Computed values

We ran r²SCAN+rVV10 on Co2PtNi2 [R-3m] (+1.6% biaxial strain in the (0001) plane) and found that its density of states N(E) averaged over approximately EF ± 0.2 eV is 1.058 states/eV per atom, its spin polarisation near the Fermi level is -72.93 % and its max. atomic spin moment ms is 1.975 Bohr magnetons.

Experiment gives Ba2BiTaO6 (R-3) a band gap of 3.2 eV (film, 40 nm, optical absorption). When rhombohedral Ba2BiTaO6 (+2% biaxial strain in the (0001) plane, other dimensions held) is calculated with HSE06, the calculated min. direct gap is 3.675 eV.

When SrFe2As2O8 [R-3] is calculated with PBE+U, the cell volume per atom is 13.1 Å^3/atom.

We ran SevenNet-l3i5 (machine-learned potential) on In5PdSn2 [Pmm2] (remark: doubtful: it relaxed to a cell whose proportions differ from the given one's by over 8%) and found that its heat of formation is -0.05 eV per atom.

We ran PBEsol on W2MoO9 [Cmmm] (+4.5% biaxial strain in the (001) plane) and found that its longest O bond length in the first coordination shell is 1.976 Å and its out-of-plane strain ε⊥ for the (001) orientation is -0.496 %.

As measured, Nd2O2S (P-3m1) has a volume of 18.31 Å³/atom (diffraction). When neodymium oxysulfide [P-3m1] is calculated with SevenNet-0 (machine-learned potential), the cell volume per atom is 18.8 Å^3/atom.

When Ge5Si3 [P3m1] (-2.4% uniaxial strain along [11-20], other dimensions held) is calculated with CHGNet 0.3.0 (machine-learned potential), the lowest optical-branch frequency at the BZ center (negative for an imaginary mode) is 23.13 cm-1.

When HZO [I4_1md] is calculated with PBEsol, the heat of formation is -3.55 eV per atom.